First-principles data

tetragonal calcium chromium cobalt carbide (CaCrCoC2) in No. 119 (up-up-down spin configuration) was studied in DFT-r2SCAN, where its calculated VBM–CBM gap equals 0.00 eV.
Pb2ZnO2Cl2 in C2/m was studied in B1WC, where its calculated VBM–CBM gap equals 3.47 eV.
Within rVV10, NbSn2Se2S4 in C2/m is found to have a calculated VBM–CBM gap of 0.00 eV.
monoclinic HgCdZn3SeTe4 in No. 6 ([010] axis strained uniaxially by -3%) was studied in DFT-HSE06, where its calculated VBM–CBM gap equals 0.68 eV.
trigonal calcium magnesium copper arsenide (CaMgCu2As2) in No. 164 (keeping the CaMgCu2P2 lattice) was studied in DFT (LDA), where its calculated VBM–CBM gap equals 0.00 eV.
Within DD-RSH-CAM, ZrMo2O8 in P-3m1 (-1% uniaxial strain along [1-100]) (remark: doubtful: the step to a band edge, which was taken from another method's bands, may not hold here) is found to have a calculated VBM–CBM gap of 6.15 eV.
Within optB86b-vdW, HfNb3N2 in P4mm (on the lattice of HfW3N2) is found to have a calculated VBM–CBM gap of 0.00 eV.
monoclinic thallium copper zirconium selenide (Tl2Cu2ZrSe4) in No. 12 (-0.5% (001) biaxial strain) was studied in DFT-HSE06, where its calculated VBM–CBM gap equals 0.91 eV.
Within DFT-HSE06, double perovskite PtCoLa2O6 (in the ferromagnetic phase) (remark: doubtful: the k-points may have missed a band edge, or a crossing of bands) is found to have a calculated VBM–CBM gap of 2.98 eV.
monoclinic tantalum titanium silicide (TaTiSi4) in No. 13 (+0.75% (100) biaxial strain) was studied in DFT-r2SCAN, where its calculated VBM–CBM gap equals 0.00 eV.
Within DFT-r2SCAN, tetragonal intermetallic Y2Zn2Cd in No. 127 is found to have a calculated VBM–CBM gap of 0.00 eV.
Within TASK, orthorhombic zinc tin phosphide (ZnSnP14) in No. 62 ([010] axis strained uniaxially by +3%) is found to have a calculated VBM–CBM gap of 1.61 eV. Experimentally, unstrained ZnSnP14 (Pnma) has a band gap of 1.6 eV.